{"formula": "NaLiRaSnTe4", "sg": "I-4", "xc": "DFT-r2SCAN", "harmonic mean of the directional hole effective masses [m_0]": 1.034, "median energy of optical excitations [eV]": 4.678}
{"formula": "HfSnMo2O10", "sg": "No. 2", "xc": "r2SCAN+D3(BJ)", "remark": "doubtful", "harmonic mean of the directional hole effective masses [m_0]": 2.773}
{"formula": "TiNiCl6", "sg": "P-31m", "xc": "r2SCAN+rVV10", "remark": "doubtful", "harmonic mean of the directional hole effective masses [m_0]": 1.384}
{"formula": "C20H14S2", "sg": "No. 14", "case": "at 4 GPa", "xc": "r2SCAN+D3(BJ)", "harmonic mean of the directional hole effective masses [m_0]": 1.316}
{"formula": "ordered GaSe0.75S0.25", "sg": "No. 8", "case": "+1.5% shear strain between [010] and [100]", "xc": "r2SCAN+D3(BJ)", "harmonic mean of the directional hole effective masses [m_0]": 0.359, "energy relative to the unstrained structure [meV/atom]": 0.191, "τ_shear [GPa]": 0.165}
{"formula": "C10H8Br2F2N2Pd", "sg": "No. 2", "xc": "r2SCAN+rVV10", "remark": "doubtful", "harmonic mean of the directional hole effective masses [m_0]": 3.300}
{"formula": "alpha-SnSe", "sg": "Pnma", "xc": "r2SCAN+rVV10", "harmonic mean of the directional hole effective masses [m_0]": 0.316, "experiment": "hole mass 0.2 m_e (orthorhombic Pnma (layered, black-phosphorus-like), Shubnikov-de Haas oscillations)"}
{"formula": "palmierite-type K2PbMo2O8", "xc": "DFT-r2SCAN", "harmonic mean of the directional hole effective masses [m_0]": 1.012}
{"formula": "SrBi2SnO6", "sg": "No. 146", "case": "-0.8% biaxial strain in the (10-10) plane", "xc": "DFT-r2SCAN", "remark": "doubtful", "harmonic mean of the directional hole effective masses [m_0]": 4.328}
{"formula": "Ca2MgS3", "sg": "No. 164", "xc": "BLYP", "harmonic mean of the directional hole effective masses [m_0]": 0.573, "Voigt–Reuss–Hill shear modulus [GPa]": 35.76, "Young's modulus (Voigt–Reuss–Hill average) [GPa]": 88.89, "elastic tensor component C11 [GPa]": 103.3, "elastic tensor component C12 [GPa]": 36.64}
{"formula": "C2Br6Zn", "sg": "No. 14", "case": "at 2 GPa", "xc": "r2SCAN+D3(BJ)", "harmonic mean of the directional hole effective masses [m_0]": 1.054}
{"formula": "Sr4SiGeO8", "sg": "No. 65", "xc": "LAK", "remark": "doubtful", "harmonic mean of the directional hole effective masses [m_0]": 1.464}
{"formula": "C6H5IN2", "sg": "No. 2", "case": "at 4 GPa", "xc": "DFT (LDA)", "remark": "doubtful", "harmonic mean of the directional hole effective masses [m_0]": 3.802}
{"formula": "Sr2HfZrF12", "sg": "No. 21", "xc": "DFT-PBEsol", "harmonic mean of the directional hole effective masses [m_0]": 3.194}
{"formula": "ZrS3", "sg": "No. 63", "case": "+1% uniaxial strain along [001]", "xc": "GFN1-xTB (tight binding)", "remark": "doubtful: it relaxed to a cell whose proportions differ from the given one's by over 8%", "harmonic mean of the directional hole effective masses [m_0]": 2.076, "energy relative to the unstrained structure [meV/atom]": 0.539, "σ_uniaxial (tensile > 0) [GPa]": 0.898, "experiment": "unstrained ZrS3 (P21/m): hole mass 0.87 m_e (along b, nano-ARPES)"}
{"formula": "In2B3N5", "sg": "No. 119", "xc": "DFT-r2SCAN", "remark": "doubtful", "harmonic mean of the directional hole effective masses [m_0]": 0.506}